Computed values

crystal; space group; case; method; remark; volume [Å3/atom]; experiment
Ti₃AlB; Pm3̄m, #221; uniaxial strain ε = -1.2% along [110]; SevenNet-0 (machine-learned potential); -; 15.2; -
AgF₂H; R3̄m, #166; -; GGA-PBE; -; 15.0; -
CdFe₂O₄; I4₁/amd, #141; -; PET-OMat-S (machine-learned potential); doubtful; 12.3; -
Ga₅AlN₆; Cm, #8; -1.2% (001) biaxial strain; GFN1-xTB (tight binding); -; 12.6; -
wurtzite InAs; -; -; rSCAN; -; 28.4; InAs (F-43m): volume = 27.79 Å³/atom (diffraction)
AlBAsSb; Pmm2, #25; -; GGA-PBEsol; -; 20.6; -
RbLiGe2; Imm2; -; PET-MAD-S 1.6 (machine-learned potential); -; 41.3; -
SnPtS₄; P3̄m1, #164; -; r²SCAN+rVV10; -; 21.0; -
CsRbZrF₆; P3̄m1, #164; 100% unlike-species pairs, P3̄m1 ordering; GGA-PBEsol; -; 18.3; -
In₃GaN₄; P3m1, #156; -; WC; -; 14.5; -
Hf₂SSe₃; P3m1, #156; -0.5% (0001) biaxial strain; DFT-LDA; -; 22.4; -
TaNb₃S₈; R3m, #160; -; DFT-LDA; -; 18.1; -
GeSi₂; Cm, #8; uniaxial strain ε = +2% along [100]; GFN1-xTB (tight binding); -; 23.0; -
Nb₅TiN₆; P3̄m1, #164; -; SevenNet-l3i5 (machine-learned potential); -; 10.8; -
BiGaO₃; P6₃/mmc, #194; -; DFT-LDA; -; 13.2; -
RbAuC₂N₂; R3̄, #148; -0.8% (0001) biaxial strain; revPBE; -; 29.0; unstrained RbAuC2N2 (C2/c): volume = 22.07 Å³/atom (diffraction)